formula  symmetry  system  functional  remark  EA [eV]  experiment
vacancy-ordered double perovskite Rb2TeCl6  Fm-3m  (111) surface, 18.3 Å film  DFT (LDA)  -  3.85  -
(100)-oriented orthorhombic Ag2GeS3 surface  Cmc2_1, orthorhombic  film thickness 17.5 Å  DFT (PBEsol)  -  4.69  -
(010)-oriented monoclinic ordered GaAs0.25Sb0.75 surface  Cm, monoclinic  film thickness 10.6 Å  DFT (PBEsol)  -  4.13  -
(0001)-oriented layered hexagonal aluminum nitride surface  -  film thickness 10.5 Å  DFT (PBE)  -  2.06  AlN (P63mc): electron affinity = 1.9 eV
(110)-oriented monoclinic ordered Sn0.5Ge0.25Si0.25 surface  C2/m, monoclinic  H-terminated 18.3 Å slab  DFT (r2SCAN)  -  4.16  -
ScSbSeTe2  R3m  sheet, 2 layers  DFT (LDA)  doubtful  5.85  -
(10-11)-oriented ilmenite potassium metaantimonate surface  -  film thickness 4.5 Å  DFT (r2SCAN)  -  2.75  -
(0001)-oriented rh-indium(III) oxide surface  -  film thickness 7.3 Å  DFT (r2SCAN)  -  4.84  In2O3 (Ia-3): electron affinity = 4.5 eV
wurtzite BeSe  P63mc  (11-20) surface, 14.6 Å film  HSE03  -  2.62  -
(11-20)-oriented trigonal ordered InAs0.5Sb0.5 surface  P3m1, trigonal  film thickness 6.8 Å  DFT (PBE)  -  4.21  -
GaAlN2  P3m1  (11-20) surface, 4.8 Å film  HSE06@PBE  -  3.60  -
(001)-oriented monoclinic AlGaS3 surface  C2/m, monoclinic  film thickness 6.8 Å  HSE06@PBE  -  4.25  -
(110)-oriented zinc-blende gallium antimonide surface  -  film thickness 8.6 Å  DFT (PBE)  -  3.89  electron affinity = 4.06 eV (single crystal, (110) face, photoelectric threshold minus gap)
InTe  P-6m2  sheet, 2 layers  HSE06+D3(BJ)  doubtful  3.77  -
monoclinic ZrO2  P21/c  (001) surface, 10.3 Å film  DFT (PBE)  -  3.43  ZrO2 (phase not stated): electron affinity = 2.5 eV
epsilon-InSe  P-6m2  sheet, 1 layer  DFT (r2SCAN)  -  4.25  InSe (layered, R3m): electron affinity = 4.45 eV (few layers)
(0001)-oriented A-type yttria surface  P-3m1, trigonal  film thickness 5.9 Å  HSE06@PBE  -  2.09  Y2O3 (Ia-3): electron affinity = 1.84 eV
SiO2 (silicon dioxide)  -  thin film exposing the (0001) face, thickness of about 7 Å, with substitution of the outermost O by S  DFT (PBEsol)  -  4.28  -
(11-20)-oriented rhombohedral Li2GeWO6 surface  R-3, rhombohedral  film thickness 10.1 Å  DFT (PBE)  -  4.39  -
(11-20)-oriented rhombohedral ordered Al0.5In0.5N surface  R3m, rhombohedral  film thickness 8.2 Å  DFT (PBEsol)  -  4.37  -
(100)-oriented orthorhombic IrSbTe surface  Pca2_1, orthorhombic  film thickness 9.6 Å  HSE06@PBE  doubtful: the step to a band edge, which was taken from another method's bands, may not hold here  4.57  -
TiO2-II  Pbcn  (010) surface, 11.2 Å film  DFT (PBE)  -  4.50  TiO2 (phase not stated): electron affinity = 3.9 eV
(100)-oriented orthorhombic GaScO3 surface  Pnma, orthorhombic  film thickness 5.4 Å  DFT (PBE)  -  3.46  -
(100)-oriented α-cristobalite-like carbon dioxide surface  -  film thickness 9.9 Å  DFT (r2SCAN)  -  3.19  -
cubic HfOS (hafnium oxysulfide)  P2_13, cubic  (001)-oriented surface, film thickness 5.6 Å  HSE06@PBE  -  2.62  -
AlBP2  -  Si at the Al position in a sheet, 1 out of 8  PBE0@PBE  -  3.14  -
InAs  Pa-3  (001) surface, 7.4 Å film  DFT (PBE)  doubtful: the cells may differ in a second way, such as a distortion that only some of them made, so their differences needn't come from the stated change  4.00  InAs (F-43m): electron affinity = 4.9 eV
(100)-oriented tetragonal In3P2Sb surface  I-4m2, tetragonal  film thickness 6.5 Å  DFT (PBE)  -  4.63  -
(11-20)-oriented rhombohedral germanium monotelluride surface  -  film thickness 8.3 Å  PBE0@PBE  -  3.63  GeTe (R3m): electron affinity = 4.2 eV (2e+20 carriers per cm³, from Al-Al2O3-GeTe junction, tunnelling)
(11-20)-oriented rhombohedral MgGaInO4 surface  R3m, rhombohedral  film thickness 6.8 Å  DFT (PBE)  -  4.40  -
LaLuO3 (lanthanum lutetium oxide)  -  thin film exposing the (11-20) face, thickness ≈ 8 Å, indices referred to the ordered cell, Y substituted for the outermost La  SCAN  -  1.54  -
LiZnP (lithium zinc phosphide)  -  thin film exposing the (110) face, thickness of about 8 Å, with substitution of the outermost Li by Ag  DFT (PBEsol)  -  4.05  -